First-principles data

formula; symmetry; case; functional; remark; result; lab value
Mn3NbFe2; P4/mmm, No. 123; -; PBEsol; without LO-TO splitting; ω_max(Γ) 284 cm^-1; -
Sc2HfPd; P4/mmm, No. 123; -; vdW-DF-cx; -; mean atomic volume 19.8 Å3/atom; -
PdFeOTe; Pmmn, No. 59; AFM ↑↑↓↓; optB86b-vdW; -; "DOS near EF (about ±0.4 eV) 0.878 states/eV per atom; max. atomic spin moment ms 2.846 Bohr magnetons; energy relative to the FM-initialized state 122.6 meV per Fe atom"; -
BaAl2Fe2O7; P63/m, No. 176; pressure: 4.5 GPa; r²SCAN; -; net spin moment 0.83 μB/atom; -
IrPdNi4Ge4Si2; I4mm, No. 107; +0.8% biaxial strain parallel to (100); PBEsol; -; mean atomic volume 13.7 Å3/atom; -
titanium trisulfide (TiS3); P21/m, No. 11; +1.5% shear, axes [010] and [001]; rev-vdW-DF2; doubtful: the gap is so narrow that the bands may be inverted; orientationally averaged effective hole mass (harmonic average) 0.720 m_0; unstrained TiS3 (P21/m): hole mass 0.37 m_e (along a, nano-ARPES)
Ta3NbW2C3; P3m1, No. 156; -; PBEsol; -; "DOS near EF (about ±0.2 eV) 0.350 states/eV per atom; shear modulus (VRH average) 155.0 GPa; Young's modulus (Voigt–Reuss–Hill average) 393.3 GPa; single-crystal elastic constant C11 512.9 GPa; single-crystal elastic constant C12 155.0 GPa; single-crystal elastic constant C13 174.2 GPa"; -
HfZr5N5; C2/m, No. 12; -; PET-OMAD-S (machine-learned potential); -; mean atomic volume 12.8 Å3/atom; -